tetragonal Ta₉O₂₁(AsO₄) (I-4, tetragonal) / r²SCAN / formation enthalpy: -2.93 eV per atom
PbLa2S3F2 (P4/nmm) / r²SCAN / formation enthalpy: -2.74 eV per atom
tetragonal TiNiAl₅ intermetallic (P4/mmm, tetragonal) / r²SCAN / calculated density: 3.77 g/cc / energy relative to competing phases: 34 meV atom⁻¹ / cohesive energy per atom: 4.35 eV per atom / D(E_F): 0.42 per eV per atom
ThCr2Si2-type PrCo₂Si₂ (I4/mmm, tetragonal) / r²SCAN / cell volume per atom: 15.7 Å³/atom
Li2CaMo2N4 (R-3m) / r²SCAN / computed E_g^dir: 1.36 eV
Al₁₃Ga₂₃N₃₆ containing magnesium as an impurity / HSE06 multiphonon capture (equal parabolas, linear coupling) plus radiative capture / log10(h⁺ capture coeff.): -4.30 cm³/s
TiN/HfO₂ (2.1 nm)/SiO₂ (0.7 nm) stack with 1 Al and 2 Zr in the cap plane, 3 vacancies in the oxygen plane, 4 vacancies in the contact plane and 1 O in the second plane / our DFT code (PBE) / Vth: 0.0303 V / log₁₀ of the leakage current density through the gate stack: -4.00 A/cm² / channel carrier density n_s: 10.0 10¹²/cm² / Φ_m,eff: 4.24 eV / separation work: 8.56 J/m2
monoclinic aluminum telluride (Al₂Te₃) (Cc, monoclinic) / HSE06 / computed energy gap: 2.09 eV [experiment: Al2Te3 (phase not stated): band gap = 2.5 eV]
Sr in 4 nm of Al1Ga17In18N36 / VASP (PBE+U) / E_t − E_v: 0.7988 eV / common logarithm of the Shockley–Read–Hall recombination lifetime: -8.67 s / IQE at 1000 A/cm²: 20.5 %
tetragonal YOBr (P4/nmm, tetragonal) / rev-vdW-DF2 / calculated density: 4.99 g/cc / energy relative to competing phases: -96 meV atom⁻¹
As/O-codoped ZnTe (10% CdTe, N_As = 10^16.7 cm⁻³, N_O = 10^17.4 cm⁻³, T_growth = 700 °C, anion share = 0) / VASP (PBEsol with hybrid band edges) / acceptor ionisation energy: 0.0519 eV / decimal logarithm of the compensation charge density in cm⁻³: 14.25 / solid solubility as log10(atoms/cm³): 16.94 / dopant chemical potential relative to saturation: 0.667 eV
trigonal NbSeS (P-3m1, trigonal) / PBE / formation enthalpy: -0.96 eV per atom
Th2N2S (P-3m1) / HSE06 / magnetic moment: 0.00 μ_B/atom
rock-salt ZrC (Fm-3m, cubic) / r²SCAN / formation enthalpy: -1.00 eV per atom [experiment: formation enthalpy = -48.5 kcal/mol, or -1.05 eV/atom (298 K)]
rhombohedral ZnB₂O₄ (R-3, rhombohedral) / r²SCAN / calculated density: 4.25 g/cc / cohesive energy per atom: 5.87 eV per atom [experiment: ZnB2O4 (phase not stated): density = 4.2 g/cm³ (single crystal)]
CaFe2O4-type CaGa₂O₄ / r²SCAN / cell volume per atom: 10.3 Å³/atom [experiment: CaGa2O4 (P21/c): volume = 13.29 Å³/atom (diffraction)]